Crystal, Symmetry, Case, Functional, Remark, Result, experiment
LiCd2AlO4, "I-42m, No. 121", at the lattice parameters of LiZn2AlO4, HSE06+BSE, -, refractive index at 589 nm with excitons 2.099, -
Rb2PbI4, "C2/m, No. 12", -, HSE06, without LO-TO splitting, highest zone-center phonon 95 cm⁻¹, -
CuZn3Te4, "P-43m, No. 215", +2% biaxial strain parallel to (110), HSE06, "doubtful: the k-mesh, or the interpolation on it, may be too coarse", density of states within about 0.2 eV of the Fermi level 0.399 states/eV per atom, -
LaZn2P2, "I4/mmm, No. 139", at the lattice parameters of LaCu2P2, PBEsol, -, "density of states within about 0.2 eV of the Fermi level 0.354 states/eV per atom; Drude plasma energy (mean over directions) 5.523 eV; Drude plasma energy (in the basal plane) 4.400 eV; Drude plasma energy (along c) 7.266 eV; resistivity times mean free path, ρλ (mean over directions) 12.51 10⁻¹⁶ Ω m²; resistivity times mean free path, ρλ (in the basal plane) 18.85 10⁻¹⁶ Ω m²", -
ordered Mg0.75Cd0.25Te, "P-43m, No. 215", under 2 GPa, PET-OMat-S (machine-learned potential), -, volume 33.2 Å³ per atom, -
Mo2AlRh, Pmm2, -, AM05, -, volume 14.6 Å³ per atom, -
CdSe, "P4_2/mnm, No. 136", -, PBEsol, -, lowest optical phonon at the zone centre (negative if imaginary) 12.78 cm⁻¹, -
ordered Sn0.5Ge0.5Te1.25Se0.75, "P1, No. 1", -, WC, doubtful: it includes the strain energy of another functional's geometry, energy of mixing from SnGeSe4 and SnGeTe4 in the P-42c structure -18.71 meV/atom, -
W2Si, I4/mcm, -, PBEsol, without LO-TO splitting, highest zone-center phonon 499 cm⁻¹, -
TaIr2Cu, "I4/mmm, No. 139", +1.6% biaxial strain parallel to (001), r2SCAN, -, strain normal to the (001) plane -2.221 %, -
SrCaZnAs2, "Cmc2_1, No. 36", "(100)-plane biaxial strain: +1.6%, cell clamped out of plane", HSE06, -, theoretical band gap 1.33 eV, -
MnCoP4, "P2/m, No. 10", -, HSE06, -, formation energy -0.30 eV per atom, -
Hf3ZrO, "Pm-3m, No. 221", -, HSE06, -, lowest optical phonon at the zone centre (negative if imaginary) 104.6 cm⁻¹, -
beta-InSe, -, -1% [11-20] uniaxial strain, r2SCAN+D4, -, theoretical band gap 0.95 eV, "unstrained InSe (P63/mmc): band gap = 1.27 eV (300 K, optical absorption)"
Na2AuCl, Fm-3m, -, HSE06, -, density 4.907 g/cm³; mean distance to the nearest neighbour 3.128 Å; lattice constant a 7.223 Å; mean distance from the Na site to its 8 nearest neighbours 3.128 Å, -
Rb2LiTcO4, "I-4, No. 82", -, HSE06, -, electron effective mass 2.15 electron masses, -
ZnTl2SnAs4, I-42m, -, MACE-MPA-0 (machine-learned potential), without LO-TO splitting, highest zone-center phonon 195 cm⁻¹, -
ordered CdS0.375Se0.125Te0.5, "P3m1, No. 156", -, Stillinger-Weber (force field), -, volume 29.5 Å³ per atom, -
K2ScSbTe3S, Pm, -, SevenNet-0+D3(BJ) (machine-learned potential), -, transverse speed of sound in a polycrystal 1.665 km/s; elastic Debye temperature 176.6 K, -
ordered Mg0.5Cd0.5Te, "P-4m2, No. 115", under 1 GPa, r2SCAN, without LO-TO splitting, highest zone-center phonon 264 cm⁻¹, -
Rh4SiP, "R-3m, No. 166", -, PET-OMat-S (machine-learned potential), -, bulk modulus 218 GPa, -
MoPt3, R-3m, -, LDA+SOC, -, theoretical band gap 0.00 eV, -
ordered Al0.6Ga0.4P0.2As0.8, "Imm2, No. 44", under 0.5 GPa, GFN1-xTB (tight binding), without LO-TO splitting, highest zone-center phonon 387 cm⁻¹, -
EuOH, R-3m, "-4.5% biaxial strain in the (0001) plane, other dimensions held", PET-OMat-S (machine-learned potential), -, lowest optical phonon at the zone centre (negative if imaginary) 92.77 cm⁻¹, -
YAsTe, P4/nmm, at 3 GPa, PBEsol, -, change in volume -3.721 %, -
SrAgI2Br, "C2, No. 5", -, r2SCAN+D3(BJ), without LO-TO splitting, highest zone-center phonon 153 cm⁻¹, -
MoRu3Al2, "P4/mmm, No. 123", -, SevenNet-l3i5 (machine-learned potential), -, lowest optical phonon at the zone centre (negative if imaginary) 52.47 cm⁻¹, -
ordered AlAs0.4Sb0.6, "I-4m2, No. 119", "(001)-plane biaxial strain: +2%, cell clamped out of plane", HSE06, -, theoretical band gap 1.38 eV, -
ordered Al0.5Sc0.5N, "C2/m, No. 12", -3% biaxial strain parallel to (100), r2SCAN, -, volume 9.5 Å³ per atom, -
ordered K0.5Na0.5SnCl3, "R3, No. 146", -, PBEsol, without LO-TO splitting, highest zone-center phonon 241 cm⁻¹, -
KCuO, "I4/mmm, No. 139", -3% biaxial strain parallel to (001), PBEsol, -, lowest optical phonon at the zone centre (negative if imaginary) 51.25 cm⁻¹, -
InHf4N4, I4/m, -, HSE06, -, theoretical band gap 0.00 eV, -